DFT results

## orthorhombic Hf5Sc3In (Fmm2)
MACE-MPA-0 (machine-learned potential) results
polycrystalline transverse sound velocity: 2.131 km/s
θD^el: 250.3 K

## wurtzite AlSb, biaxially strained by +1.5% in the (0001) plane
r²SCAN results
strain energy per atom: 5.231 meV atom⁻¹
average in-plane stress (σxx + σyy)/2 (tensile > 0): 1.840 GPa

## hexagonal TaN (P-62m)
PBEsol results
density of states N(E) averaged over approximately EF ± 0.2 eV: 0.097 states/eV per atom

## orthorhombic RuCu2Al (Pmmm)
PBEsol results
bulk modulus B0: 191 GPa

## zinc blende LuN
r²SCAN results
atomic volume: 17 A^3/atom
observed: LuN (Fm-3m): volume = 13.53 Å³/atom (diffraction)

## monoclinic Ti4PAsBiSb (P2/m), biaxially strained by -1.5% in the (001) plane
PBEsol results
density of states N(E) averaged over approximately EF ± 0.2 eV: 0.648 states/eV per atom
strain energy per atom: 4.039 meV atom⁻¹
average in-plane stress (σxx + σyy)/2 (tensile > 0): -2.331 GPa

## tetragonal BaSc2Ag3 (P4/mmm), in the BaY2Ag3 lattice
LDA results
density of states N(E) averaged over approximately EF ± 0.2 eV: 0.944 states/eV per atom

## orthorhombic In3AlSb2As2 (Pmm2)
r2SCAN+SOC results
atomic volume: 30 A^3/atom

## orthorhombic Ga2Te3 (Imm2)
PET-OMAD-S (machine-learned potential) results
Hill shear modulus: 18.79 GPa
VRH Young's modulus: 45.61 GPa
Poisson's ratio νH in the Hill approximation: 0.214
longitudinal acoustic velocity (polycrystalline average): 3.007 km/s
polycrystalline transverse sound velocity: 1.815 km/s
θD^el: 191.4 K
observed: Ga2Te3 (zinc-blende, F-43m): Debye temperature = 245 K (polycrystal, from elastic constants, sound velocities)

## Co2Ir2Ni (Cm)
LDA results
remark: doubtful: it includes the strain energy of another functional's geometry
mixing enthalpy with respect to I4/m Ir4Ni and I4/m Co4Ni: 17.64 meV atom⁻¹

## GaAl2P2Sb (Imm2)
r²SCAN results
me*: 0.20 m_e

## monoclinic BiSbTe5 (Cm), -1% uniaxial strain parallel to [010]
evGW0@r2SCAN results
calculated smallest direct gap: 0.893 eV

## trigonal In2AlN3 (P3m1)
HSE06 results
calculated smallest direct gap: 1.413 eV

## trigonal In3Ga3P4Sb2 (P3m1), +1.5% [11-20]/[1-100] shear strain
r²SCAN results
remark: without LO-TO splitting
highest-frequency Γ mode without LO–TO splitting: 361 1/cm

## monoclinic ordered ZrS1.5Se0.5 (C2/m)
r2SCAN+D3(BJ) results
atomic volume: 24 A^3/atom

## cubic perovskite CsCaBr3 (Pm-3m), +1% uniaxial strain along [001], other dimensions held
AM05 results
strain energy per atom: 0.434 meV atom⁻¹
stress along the uniaxial loading direction (positive for tension): 0.402 GPa

## orthorhombic ordered ZnS0.25Te0.75 (Amm2)
Stillinger-Weber (force field) results
remark: without LO-TO splitting
highest-frequency Γ mode without LO–TO splitting: 405 1/cm

## tetragonal RbMg4Sb3 (P4/mmm)
r²SCAN results
atomic volume: 31 A^3/atom

## Cd2MgSe2Te (Immm)
SevenNet-0 (machine-learned potential) results
formation energy from the elements: -0.6 eV atom⁻¹

## orthorhombic Hf2PbGeO8 (Cmmm)
r²SCAN results
ρ_calc: 8.786 g cm⁻³
⟨dNN⟩: 1.989 Å
a: 6.727 Å
unit-cell edge length b: 6.747 Å
lattice constant c: 6.369 Å
avg. NN distance at the Pb site (6 neighbors): 2.166 Å

## tetragonal CuCd2GaS4 (I-4)
HSE06 results
a: 5.630 Å
lattice constant c: 11.10 Å
ρ_calc: 4.590 g cm⁻³
⟨dNN⟩: 2.364 Å

## tetragonal BeHgSi2P4 (I-4)
PBEsol results
bulk modulus B0: 91 GPa

## trigonal RbScGeBr6 (P312)
MS0 results
remark: doubtful
me*: 7.84 m_e

## monoclinic BiNbO4 (C2/c)
SCAN results
harmonic average of the effective mass of holes over crystal directions: 0.724 m_e

## Ca2CuAuO4 (P4/mmm)
PBEsol results
formation energy from the elements: -1.6 eV atom⁻¹

## tetragonal Ga2AlN3 (I-4m2)
HSE06 results
calculated smallest direct gap: 3.758 eV
observed: Ga2AlN3 (alloy, P63mc): band gap = 4.09 eV (film, photoluminescence peak)

## orthorhombic LuSeF (Cmcm)
HSE06+BSE results
refractive index at 589 nm including excitonic effects: 2.484

## monoclinic ordered Sn0.4Si0.4Ge0.2 (Cm)
HSE06 results
atomic volume: 26 A^3/atom

## rhombohedral Ba2PtCu (R3m)
PBEsol results
min. optical phonon freq. at Γ (imag. as negative): 54.28 1/cm
e-ph resistivity at 300 K (I ∥ ab): 41.84 μΩ cm
phonon-induced electrical resistivity in the c direction at 300 K: 41.35 μΩ cm
electron-phonon coupling constant λ: 0.365
electron mean free path λ (300 K): 5.056 nm

## ScZrInGa (P4mm)
PBEsol results
C33: 143.2 GPa
C44: 71.24 GPa
ħω_p (directional average): 3.802 eV
bare in-plane plasma frequency ωp,ab: 4.335 eV
free-carrier plasma energy in the c direction: 2.404 eV
(ρλ)_avg over directions: 13.92 10⁻¹⁶ Ω m²

## cubic CaAg2In (Fm-3m), at 6 GPa
r²SCAN results
density of states N(E) averaged over approximately EF ± 0.2 eV: 0.399 states/eV per atom
average vF: 8.295 10⁵ m/s

## B2 CoGa (Pm-3m), at 3 GPa
r²SCAN results
a: 2.830 Å
ρ_calc: 9.424 g cm⁻³
⟨dNN⟩: 2.451 Å
minimum distance from Co to its nearest neighbors: 2.451 Å
longest Co–X distance (X = first-shell neighbor): 2.451 Å
volumetric strain: -1.434 %
observed: CoGa (CsCl type, Pm-3m) at ambient pressure: a = 2.88 Å